Nb₅Si₃ [I4/mcm, No. 140]; rev-vdW-DF2; heat of formation -0.67 eV per atom; vs expt.: formation enthalpy -116 kcal/mol (298 K)
Bi₇F₁₁O₅ [C2, No. 5]; PBE0 (remark: it relaxed far from the starting structure); heat of formation -2.05 eV per atom
wulfenite (MoO₄Pb); r2SCAN+D3 (remark: D3 may have made this false); heat of formation -1.99 eV per atom; vs expt.: formation enthalpy -1052 kJ/mol, or -1.818 eV/atom (solution calorimetry)
FeGa3 [P42/mnm]; MACE-MPA-0 (a learned potential that was trained on PBE), at its own relaxed structure and not DFT's; heat of formation -0.22 eV per atom; vs expt.: formation enthalpy -99.2 kJ/mol (powder, 298 K, direct synthesis calorimetry)
3C-CSi [F-43m, No. 216]; DFT-LDA; heat of formation -0.28 eV per atom; vs expt.: formation enthalpy -65.3 kJ/mol (β, cubic, 298 K)
CaNO₂Ta [Pmc2₁, No. 26]; HSE06 hybrid DFT; heat of formation -2.49 eV per atom
monoclinic GeP; optB86b-vdW; heat of formation -0.02 eV per atom; vs expt.: formation enthalpy -25.12 kJ/mol (298 K, dissociation pressure)
Rh2Si [Pnma]; revPBE; heat of formation -0.71 eV per atom
titanite-type CaO₅Si₂ [C2/c, No. 15]; DFT (PBE); heat of formation -2.83 eV per atom; vs expt.: CaO5Si2 (P-1): formation enthalpy -2483 kJ/mol, or -3.217 eV per atom (by high-temperature oxide melt calorimetry)
CdI2-type Cl₂V [P-3m1, No. 164], structure optimized with r2SCAN+rVV10+U; RPA (remark: from bcc V and Cl₂ molecules); heat of formation -1.53 eV per atom; vs expt.: formation enthalpy -110 kcal/mol (CdI2 type, 298 K)
monazite LaO₄P; PET-MAD (a learned potential that was trained on r2SCAN), at its own relaxed structure and not DFT's; heat of formation -3.29 eV per atom; vs expt.: formation enthalpy -3.445 eV/atom (powder, 298 K, oxide melt solution calorimetry)
B2 CoTi [Pm-3m, No. 221]; r2SCAN+D4; heat of formation -0.40 eV per atom; vs expt.: formation enthalpy -82.6 kJ/mol (298 K, direct synthesis calorimetry)